crystal; space group; case; theory; remark; result; expt.
Fe2AlSi; P4/mmm; -; DFT-LDA; without LO-TO splitting; highest Γ-point phonon frequency 396 1/cm; -
InSbTe₃; Cmc2₁; -; HISS; -; calculated bandgap energy 0.48 eV; -
MnHfBr₆; R-3; -; r²SCAN; -; net magnetization 0.62 Bohr magnetons per atom; -
Mo₃Ge₄Si₂; C222; -; HSE; doubtful: it includes the strain energy of another functional's geometry; heat of formation -0.23 eV/atom; -
Ti₄IrCu; P4/mmm; -; optB88-vdW; -; mean atomic volume 15.4 Å3/atom; -
Ti2NbIr; P42/mmc; -; r²SCAN; -; mean density of states in a window of roughly ±0.2 eV centred on EF 1.040 states/eV per atom; -
AlAu₃; Pm-3m; -; GGA-PBEsol; -; heat of formation -0.22 eV/atom; -
La₂SeF₂Cl₂; R-3m; +2.4% [1-100] uniaxial strain, lateral dimensions fixed; r2SCAN+D3(BJ); -; "energy relative to the unstrained structure 5.035 meV/atom; axial stress under uniaxial loading (tensile positive) 2.878 GPa"; -
SrAuIn₂Ge; I4mm; -; DFT-LDA; without LO-TO splitting; highest Γ-point phonon frequency 218 1/cm; -
ScPtLi2; P4/mmm; at 10 GPa; r²SCAN; -; "mean density of states in a window of roughly ±0.2 eV centred on EF 0.505 states/eV per atom; average band velocity magnitude at EF 4.564 10⁵ m/s"; -
Os₃As₂; P-3m1; -; PET-OMat-S (machine-learned potential); -; lowest zone-centre optic mode frequency (negative when imaginary) 76.28 1/cm; -
PbO₂; Pnnm; -; HISS; -; calculated minimum direct band gap 1.610 eV; -
LaPdGa; Imm2; -; GGA-PBEsol; -; "mean density of states in a window of roughly ±0.4 eV centred on EF 0.668 states/eV per atom; shear modulus (VRH average) 23.81 GPa; VRH Young's modulus 65.32 GPa; Drude plasma energy ħω_p averaged over directions 3.684 eV; ρ × λ (directional average) 17.10 10⁻¹⁶ Ω m²; VRH Poisson's ratio 0.372"; -
ordered In₁.₅Al₀.₅O₃; P-6m2; -; r²SCAN; -; lowest zone-centre optic mode frequency (negative when imaginary) 83.73 1/cm; -
MnGa₂In₆; P-62m; -; MACE-MPA-0 (machine-learned potential); doubtful: it relaxed to a cell whose proportions differ from the given one's by over 8%; "C44 7.88 GPa; VRH Poisson's ratio 0.447; vL (polycrystal) 2.456 km s⁻¹; polycrystalline transverse sound velocity 0.762 km s⁻¹; θD from elastic constants 90.59 K"; -
rock salt NaH; -; -; HSE06@PBE; -; calculated bandgap energy 4.85 eV; -
Ru2AuGa4; I4/mmm; -; HISS+SOC; -; mean density of states in a window of roughly ±0.2 eV centred on EF 0.297 states/eV per atom; -
NbCoSi; F-43m; uniaxial [111] strain of +4.5%; r2SCAN50; -; calculated bandgap energy 3.45 eV; -
Mg7HgO8; Pmmm; -; GGA-PBEsol; -; "lowest zone-centre optic mode frequency (negative when imaginary) 79.13 1/cm; mean electronic dielectric constant ε∞ 3.842; Tr(κL)/3 at room temperature 5.549 W/(m·K); isotopically pure lattice thermal conductivity κ_pure at room temperature, averaged over x, y and z 5.651 W/(m·K); isotropically averaged refractive index n(λ → ∞) 1.960"; -
ordered TiNiGe₀.₅Si₀.₅; R3m; -; SevenNet-l3i5 (machine-learned potential); -; lowest zone-centre optic mode frequency (negative when imaginary) 73.43 1/cm; -
BaV₂As₂O₁₁; R-3m; at the lattice parameters of BaTa₂As₂O₁₁; HSE; -; lowest zone-centre optic mode frequency (negative when imaginary) -683.6 1/cm; -
BCT-ZnO; -; uniaxial [001] strain of +1.6%; r²SCAN; -; "lattice parameter a 5.487 Å; unit cell dimension c 3.304 Å; mass density 5.434 g cm⁻³; ⟨dNN⟩ 1.947 Å; distance from zinc to the closest atom in its first coordination shell 1.947 Å; longest Zn bond length in the first coordination shell 2.015 Å"; unstrained ZnO (zincite, P63mc): density 5.606 g/cm³
PdAu₄Sn; C2/m; +0.75% biaxial strain parallel to (010); HSE; -; mean atomic volume 17.9 Å3/atom; -
LaScTa2O8; C2; -3% biaxial strain in the (100) plane; optB88-vdW; -; calculated minimum direct band gap 3.753 eV; -
Sc3S4; I4/mmm; -; r²SCAN; -; "lattice parameter a 5.184 Å; unit cell dimension c 10.26 Å; mass density 3.168 g cm⁻³; ⟨dNN⟩ 2.563 Å; distance from sulfur to the closest atom in its first coordination shell 2.559 Å; longest S bond length in the first coordination shell 2.592 Å"; -
Mg₂CoZn₂Cu; C2/m; -; HSE; -; calculated bandgap energy 0.00 eV; -
chalcopyrite ZnGeN₂; -; -; PET-OMat-S (machine-learned potential); without LO-TO splitting; highest Γ-point phonon frequency 713 1/cm; ZnGeN2 (Pna21): highest zone-centre phonon 785.9 cm⁻¹ (single crystal, polarized micro-Raman)
MoC; Cmcm; -; PET-MAD-S 1.6 (machine-learned potential); -; mean atomic volume 11.3 Å3/atom; -
Ti₆N; Cmmm; -; HSE12; -; "mean density of states in a window of roughly ±0.2 eV centred on EF 0.261 states/eV per atom; shear modulus (VRH average) 107.7 GPa; VRH Young's modulus 260.0 GPa; VRH Poisson's ratio 0.207; vL (polycrystal) 7.817 km s⁻¹; polycrystalline transverse sound velocity 4.751 km s⁻¹"; -
La4TeSe3S2; Pm; -; DSH; -; calculated bandgap energy 2.63 eV; -
Ta₂SiP; P4mm; -; PET-OMat-S (machine-learned potential); -; "shear modulus (VRH average) 72.91 GPa; VRH Young's modulus 190.4 GPa; C11 234.6 GPa; C12 101.0 GPa; C13 136.8 GPa; C33 268.4 GPa"; -
Ba3STe2; I4/mmm; -; r²SCAN; doubtful; CBM effective mass 0.40 m0; -